DFT results

When a 2D sheet of trigonal VSe2 (space group P-3m1, No. 164) (number of layers: 2) is calculated with PBE+D3(BJ), the work function φ is 5.0 eV. When VSe2 (P-3m1) is measured, the work function is 5 eV (film, 1 layer, 300 K, synchrotron photoemission).
We ran DFT-LDA on a (0001)-oriented hcp Au surface (space group P6_3/mmc, No. 194) (film thickness 21.9 Å) (remark: doubtful: the k-mesh, or the interpolation on it, may be too coarse) and found that its work function φ is 5.6 eV. Experiment gives Au (Fm-3m) a work function of 5.2 eV (polycrystal).
We ran r2SCAN meta-GGA on a (001)-oriented orthorhombic AlCu surface (space group Pmmn, No. 59) (film thickness 5.2 Å) and found that its work function φ is 3.8 eV.
When a (100)-oriented tetragonal Bi2O2Se surface (space group I4/mmm, No. 139) (film thickness 5.8 Å) is calculated with DFT-LDA, the work function φ is 4.4 eV.
We ran DFT (PBEsol) on a (101)-oriented tetragonal BaCu2As2 surface (space group I4/mmm, No. 139) (film thickness 3.9 Å) and found that its work function φ is 4.5 eV.
We ran rVV10 on neutral W on the Te site (W(Te)) (site 3 of 6) in a sheet of ordered W0.25Mo0.75Se0.5Te1.5 (supercell of 24 atoms) (remark: doubtful) and found that its work function φ is 4.9 eV.
We ran r2SCAN meta-GGA on a (001)-oriented cubic Nb surface (space group Im-3m, No. 229) (film thickness 16.5 Å) and found that its work function φ is 3.5 eV. In the lab, it shows a work function of 4.02 eV (bcc, single crystal, (001) face).
We ran DFT (PBEsol) on a (11-20)-oriented rhombohedral SrCu2Ga surface (space group R-3m, No. 166) (film thickness 8.5 Å) and found that its work function φ is 3.6 eV.
When a (100)-oriented tetragonal Zr2Si surface (space group I4/mcm, No. 140) (film thickness 13.1 Å) is calculated with DFT (PBEsol), the work function φ is 2.9 eV.
We ran DFT (PBEsol) on a (001)-oriented MoSi2-type Au2Al surface (film thickness 4.4 Å) and found that its work function φ is 4.8 eV.
When a (010)-oriented monoclinic ordered CoAs0.5Sb0.5 surface (space group Cm, No. 8) (film thickness 11.0 Å) is calculated with DFT (PBEsol), the work function φ is 4.9 eV.
When a (110)-oriented tetragonal CoNiAl2 surface (space group P4/mmm, No. 123) (film thickness 5.9 Å) is calculated with r2SCAN meta-GGA, the work function φ is 4.9 eV.
When the (110) surface of In (space group I4/mmm) (12.2 Å film) is calculated with DFT (PBE), the work function φ is 3.9 eV. In experiments on In (I4/mmm), the work function is 4.12 eV.
When a 2D sheet of monoclinic W3ReS6Se2 (space group Cm, No. 8) (1-layer) is calculated with PBE+D3(BJ) (remark: doubtful), the work function φ is 4.0 eV.
We ran DFT (PBEsol) on a (001)-oriented tetragonal PdNiGe surface (space group P4/nmm, No. 129) (film thickness 6.2 Å) and found that its work function φ is 4.5 eV.
We ran r2SCAN meta-GGA on a (11-20)-oriented hexagonal MgB2 surface (film thickness 6.2 Å) and found that its work function φ is 4.3 eV.